Computed values

MACE-MPA-0 (machine-learned potential) predicts that Pb₅SSe₃Te (I4mm) has a cell volume per atom of 31.0 Å³/atom.
PBEsol gives Nb₂Pd₂GeSi (Pmc2₁) a cell volume per atom of 15.2 Å³/atom.
BEEF-vdW gives Yb3InC (Pm-3m) a cell volume per atom of 25.9 Å³/atom.
r2SCAN predicts that U4Ir4TlIn (P4/m) (+1.5% biaxial strain in the (001) plane) (remark: doubtful) has a cell volume per atom of 21.6 Å³/atom.
PET-OMat-S (machine-learned potential) predicts that Y2CoAuO6 (R-3) has a cell volume per atom of 12.2 Å³/atom.
SevenNet-0 (machine-learned potential) predicts that cubic spinel magnesium manganite (Fd-3m) has a cell volume per atom of 11.3 Å³/atom. As measured, MgMn2O4 (I41/amd) has a volume of 10.88 Å³/atom (diffraction).
rev-vdW-DF2 gives WMoO4 (Amm2) a cell volume per atom of 11.6 Å³/atom.
SevenNet-0 (machine-learned potential) gives Mg₄GaPb₅ (P4/mmm) a cell volume per atom of 26.5 Å³/atom.
r2SCAN predicts that Y5Cu4Ga (P4/mmm) (+2.4% uniaxial strain along [001]) has a cell volume per atom of 21.4 Å³/atom.
optB88-vdW predicts that CuGe₄Se₃Te₂ (I4mm) has a cell volume per atom of 24.8 Å³/atom.
HSE06 gives LiAg₂ (Fd-3m) a cell volume per atom of 19.8 Å³/atom.
HSE06 predicts that Ti₄GaC₂S (P-6m2) has a cell volume per atom of 12.9 Å³/atom.